DFT results

crystal & symmetry & system & functional & remark & result & experiment \\
\hline
β-silicon nitride & - & (11$\bar{2}$0)-plane biaxial strain: -0.8% & GFN1-xTB (tight binding) & - & energy relative to the unstrained cell 1.580 meV/atom; mean in-plane stress, positive in tension -2.813 GPa & - \\
ordered CuTe$_{0.5}$Se$_{0.5}$ & P$\bar{6}$m2, hexagonal & - & GGA-PBE & - & density of states within about 0.2 eV of the Fermi level 0.568 states/eV per atom; mean Fermi velocity 6.180 10⁵ m/s & - \\
Cs2Pb2Cl3Br3 & Pmmm & +2.4% uniaxial strain along [010] & GGA-PBE & - & hole mass (harmonic mean over directions) 0.175 m_e & - \\
CNZr$_2$ & P4/mmm, tetragonal & - & r2SCAN+SOC & doubtful: it includes the strain energy of another functional's geometry & formation energy -1.56 eV/atom & - \\
Sn2Pt2S7Se & Cm & +3% uniaxial strain along [100], other dimensions held & SevenNet-l3i5+D3(BJ) (machine-learned potential) & - & energy relative to the unstrained cell 2.006 meV/atom; uniaxial stress, positive in tension 0.987 GPa & - \\
calcium hafnium zirconium oxide Ca$_2$HfZrO$_6$ & P4/mmm, tetragonal & same cell size and shape as Sr$_2$HfZrO$_6$ & GGA-PBEsol & doubtful & hole mass (harmonic mean over directions) 1.307 m_e & - \\
sodium iron cobalt arsenide Na$_2$FeCoAs$_2$ & P$\bar{4}$m2, tetragonal & - & PET-OMat-S (machine-learned potential) & - & elastic constant C44 24.17 GPa & - \\
titanium cobalt silicide TiCoSi & Pnma, orthorhombic & same cell size and shape as VCoSi & rVV10 & doubtful: the average over energy may be far from the value at the Fermi level itself, and can even change the other way & density of states within about 0.4 eV of the Fermi level 0.764 states/eV per atom & - \\
zinc indium gallium oxide Zn$_3$InGaO$_6$ & R3m, rhombohedral & - & GGA-PBEsol & doubtful: the differences between the cells may be largely numerical noise or rounding & electron effective mass 0.18 m_e & Zn3InGaO6 (R-3m): electron mass = 0.2 m_e (Seebeck coefficient against carrier density) \\
HfMo2N3 & Cm & - & PET-MAD-S 1.6 (machine-learned potential) & - & volume 10.7 Å³/atom & - \\
hafnium niobium oxide Hf$_3$NbO$_8$ & Pm$\bar{3}$m, cubic & under 4.5 GPa & CHGNet 0.3.0 (machine-learned potential) & - & volume 10.7 Å³/atom & - \\
Cd2SeTe & P3m1 & +3% biaxial strain in the (0001) plane, other dimensions held & bond-order (force field) & without LO-TO splitting & highest zone-center phonon 200 cm-1 & - \\
bismuth disulfide & C2/m, monoclinic & (001)-plane biaxial strain: -2% & PBE+D3 & - & volume 24.0 Å³/atom & - \\
magnesium cadmium zinc telluride MgCd$_2$ZnTe$_4$ & Pm, monoclinic & under 4.5 GPa & GLLB-SC & - & hole mass (harmonic mean over directions) 0.293 m_e & - \\
ordered Sn$_{0.5}$Ge$_{0.5}$O$_2$ & Cmmm, orthorhombic & uniaxially strained by +1.5% along [100] & GGA-PBE & - & lowest optical phonon at the zone centre (negative if imaginary) 126.0 cm⁻¹ & - \\
niobium cobalt iron sulfide Nb$_2$CoFeS$_2$ & Pm, monoclinic & - & PET-OMat-S (machine-learned potential) & - & lowest optical phonon at the zone centre (negative if imaginary) 84.63 cm⁻¹ & - \\
rhodium & - & - & r²SCAN & - & volume 13.8 Å³/atom & volume = 13.75 Å³/atom (diffraction) \\
alpha-H$_2$NNa & - & uniaxially strained by +4.5% along [001] & GGA-PBE & doubtful & hole mass (harmonic mean over directions) 2.895 m_e & - \\
Ag-Cu-In-Sn compound Ag$_2$Cu$_3$InSn$_2$ & Pm, monoclinic & uniaxially strained by -1% along [010] & MACE-MPA-0 (machine-learned potential) & - & energy relative to the unstrained cell 0.248 meV/atom; uniaxial stress, positive in tension -0.415 GPa & - \\
SSe$_3$SnZr & - & two-dimensional (2D) nanosheet, uniaxial ε = +3.6% along the shortest lattice translation & HSE03 & - & ionization potential 6.43 eV & - \\
ordered MoSe$_{0.25}$S$_{1.75}$ & Cm, monoclinic & - & vdW-DF-cx & - & hole mass (harmonic mean over directions) 0.741 m_e & - \\
ordered Hf$_{1.5}$Zr$_{0.5}$N & Imma, orthorhombic & - & r²SCAN & doubtful: it includes the strain energy of another functional's geometry & energy relative to the Amm2 order 2.146 meV/atom & - \\
Ga$_2$LuN$_{12}$Sc$_8$Y & C2/m, monoclinic & - & r²SCAN & - & electron effective mass 0.29 m_e & - \\
sodium lithium copper sulfide NaLi$_2$CuS$_2$ & P$\bar{6}$m2, hexagonal & - & PET-OMat-S (machine-learned potential) & - & lowest optical phonon at the zone centre (negative if imaginary) -133.9 cm⁻¹ & - \\